Q: What does r²SCAN+U give for MnF4 [I-42m]?
A: The calculated smallest direct gap is 2.72 eV.

Q: What does r²SCAN0 give for CsF<sub>6</sub>P [No. 166]?
A: The calculated smallest direct gap is 11.48 eV, the mass density is 3.44 g/cm³ and the E<sub>compound</sub> − E<sub>competing</sub> phases is -245 meV per atom.

Q: What does HSE06 give for F<sub>6</sub>HLu<sub>2</sub>Na [No. 12]?
A: The calculated smallest direct gap is 6.96 eV, the mass density is 6.37 g/cm³ and the E<sub>compound</sub> − E<sub>competing</sub> phases is 29 meV per atom.

Q: What does HSE06 give for CrNbO4 [I41md]?
A: The calculated smallest direct gap is 3.56 eV.
As measured, CrNbO4 (alloy, P42/mnm) has a band gap of 2.39 eV (UV-vis diffuse reflectance).